Computed values

| Crystal | Symmetry | Case | Theory | Remark | Result | lab value |
|---|---|---|---|---|---|---|
| Mo₅NbPt₂ | P-4m2, no. 115 | - | HSE06 | - | average DOS within approximately ±0.4 eV of the Fermi level 0.819 states/eV per atom | - |
| Al₂B₂Ru₃ | Cmmm, no. 65 | Si dopant on an Al site, 1 out of 10 | r²SCAN | - | average DOS within approximately ±0.4 eV of the Fermi level 0.385 states/eV per atom | - |
| Au₂BaMg₂ | I4/mmm, no. 139 | Ag dopant on an Au site, 1 out of 10 | r²SCAN | - | ΔE_sub 1.1 eV | - |
| CaSiSr | P4/nmm, no. 129 | - | SevenNet-l3i5 (machine-learned potential) | - | incompressibility 34 GPa | - |
| CuLa₆Se₅ | C2/m, no. 12 | - | PET-OMat-S (machine-learned potential) | without LO-TO splitting | highest-frequency Γ mode without LO–TO splitting 167 cm-1 | - |
| copper zinc silicon selenide (Cu₂ZnSiSe₄) | Pmn2₁, no. 31 | Sb dopant on a Cu site, 1 out of 8 | LDA | doubtful: it includes the strain energy of another functional's geometry | ΔE_sub 2.7 eV | - |
| AsMg₂Ni₃(10-10) surface | P6₃/mmc, no. 194 | film thickness 4.3 Å | HSE06 | doubtful: it includes the strain energy of another functional's geometry | surface energy 1.5 J/m² | - |
| GdRhSi(110) surface | Pnma, no. 62 | film thickness 3.7 Å | HISS | - | work function 3.3 eV | - |
| Bi₃SbSc₄(010) surface | P2/c, no. 13 | film thickness 8.3 Å | r²SCAN | - | mean nearest-neighbour (NN) spacing 2.915 angstrom; distance between the top and bottom atomic planes of the slab 6.826 angstrom; shortest nearest-neighbor distance 2.823 angstrom | - |
| Al2PSb | I-42d | S substituting for Sb, 1 in 10 | r²SCAN | doubtful | ΔE_sub -0.3 eV | - |
| wolframite-type MgMoO4 | P2/c | (110) surface, 10.9 Å film | HSE06 | - | calculated band gap E_g 4.3 eV | MgMoO4 (C2/m): optical gap 4.97 eV (the energy at which the edge's Urbach tails converge, from 100 to 500 K, by optical absorption, on a single crystal) |
| AlFe₄Hf₅ | P4/mmm, no. 123 | Zr dopant on a Hf site (site 1 of 3), 1 out of 20 | PBEsol+DMFT | - | maximum long-time d-shell magnetic moment in the paramagnetic phase 0.491 Bohr magnetons; largest unscreened (instantaneous) d-shell local moment 1.721 Bohr magnetons | - |
| Ni₁₂P₇U₂ | P-6, no. 174 | La dopant on a U site (18-fold site), 1 out of 4 | PBEsol | - | ΔE_sub -0.8 eV | - |
| AuCuInPt | I-4m2, no. 119 | - | r2SCAN+SOC | - | formation energy per atom -0.2 eV atom⁻¹ | - |
| MoS₂Se₂Ta | P3m1, no. 156 | P dopant on a Se site (site 1 of 4), 1 out of 12 | TASK | - | average DOS within approximately ±0.4 eV of the Fermi level 0.422 states/eV per atom | - |
| thallium molybdate (Tl₂MoO₄) | C2, no. 5 | vanadium dopant on a Mo site, 1 out of 4 | PBEsol | - | calculated maximum gap around the Fermi energy 2.247 eV; calculated gap between the highest occupied and lowest unoccupied levels 0.087 eV | - |